First-principles data

Bi4AsSe4Br [C2/m] was studied in DFT-LDA, where its theoretical band gap equals 0.00 eV. Within LDA+U, a sheet of orthorhombic Mn₂CrO₆ [Cmce, no. 64] (N = 2 layers) is found to have a theoretical band gap of 0.55 eV. Within DFT-LDA, orthorhombic Ge₂N₂O [Cmc2₁, no. 36] is found to have a theoretical band gap of 2.53 eV. The (001) surface of ZnTa2O6 [C2] (5.8 Å film) was studied in HSE06@PBE, where its theoretical band gap equals 5.50 eV. As measured, bulk ZnTa2O6 (Pbcn) has a band gap of 4.36 eV. Within rVV10, a sheet of rhombohedral GaAsP₂Se₆ [R3, no. 146] (1-layer-thick film) is found to have a theoretical band gap of 0.90 eV. A sheet of monoclinic WSSe [Cm, no. 8] (N = 2 layers) was studied in HSE06@PBE, where its theoretical band gap equals 1.79 eV. When WSSe (P3m1) is measured, the optical gap is 1.9 eV (film, 1 layer, 0 K, photoluminescence). Within DFT (PBEsol), a sheet of rhombohedral NbS₂ [R3̄m, no. 166] (1-layer-thick film) is found to have a theoretical band gap of 0.00 eV. Measurements on bulk NbS2 (P63/mmc) find a band gap of 0 eV (a metal, no gap). Within DFT (PBE), the rutile HfO₂(001) surface (4.8-Å-thick slab) is found to have a theoretical band gap of 2.48 eV. Experimentally, HfO2 (phase not stated) has a band gap of 6.0 eV (gate oxide). the tetragonal ZrO₂(100) surface [P4₂/nmc, no. 137] (5.4-Å-thick slab) was studied in GLLB-SC, where its theoretical band gap equals 5.30 eV. As measured, bulk ZrO2 (tetragonal, P42/nmc) has a band gap of 5.8 eV. Within DFT (r2SCAN), orthorhombic CdBa₅O₆ [Pmmm, no. 47] is found to have a theoretical band gap of 1.93 eV. Within HSEsol, a (10-10) film of WN (ca. 8 Å thick, outermost tungsten exchanged for tantalum) is found to have a theoretical band gap of 0.00 eV. Within DFT (PBEsol), the rhombohedral ordered InP₀.₂As₀.₆Sb₀.₂(112̄0) surface [R3m, no. 160] (6.5-Å-thick slab) is found to have a theoretical band gap of 0.36 eV.